Simulation summary

formula & space group & case & theory & remark & result & experiment \\
\hline
copper(I) tetrabromoaluminate (CuAlBr$_4$) & Cmmm, #65 & - & PBE+D3(BJ) & doubtful & directionally averaged hole effective mass (harmonic mean) 1.361 m₀ & - \\
magnesium titanate (MgTiO$_3$) & P4mm, #99 & under 15 GPa & PBE+U & doubtful & directionally averaged hole effective mass (harmonic mean) 1.436 m₀ & - \\
ordered MoS$_{1.5}$Se$_{0.5}$ & - & 2D sheet, ε$_{biax}$ = +2% in plane & GFN1-xTB (tight binding) & - & directionally averaged hole effective mass (harmonic mean) 1.149 m₀; strain energy E$_s$ 7.957 meV/atom; avg. in-plane σ$_{2D}$ (tension > 0) 1.956 N/m & - \\
ordered Ge$_{0.5}$Sn$_{0.5}$O$_2$ & P6$_3$, #173 & - & WC & - & directionally averaged hole effective mass (harmonic mean) 3.297 m₀ & - \\
BiSb$_3$S$_6$ & - & 2D sheet, ε$_{yy}$ = +2%, other strain components zero, y in-plane and ⊥ shortest lattice vector & PBE & - & directionally averaged hole effective mass (harmonic mean) 5.115 m₀; strain energy E$_s$ 0.143 meV/atom; 2D uniaxial stress σ (positive in tension) 0.102 N/m & - \\
MnBi$_2$Te$_4$ & R$\bar{3}$m, #166 & - & rev-vdW-DF2 & - & directionally averaged hole effective mass (harmonic mean) 0.267 m₀; largest atomic spin magnetic moment 4.163 μ_B & ordered moment 4.04 μB (for Mn, 10 K, neutron powder diffraction) \\
KLi2PS4 & I-42m & - & PBE & - & directionally averaged hole effective mass (harmonic mean) 2.363 m₀; G$_{Hill}$ 16.09 GPa; E$_{VRH}$ 40.65 GPa; single-crystal elastic constant C11 55.03 GPa; single-crystal elastic constant C12 24.97 GPa & - \\
LiCuS & P63/mmc & +3% biaxial strain in the (0001) plane & PBE & - & directionally averaged hole effective mass (harmonic mean) 0.262 m₀; strain energy E$_s$ 17.24 meV/atom; average in-plane stress (tensile positive) 5.707 GPa & - \\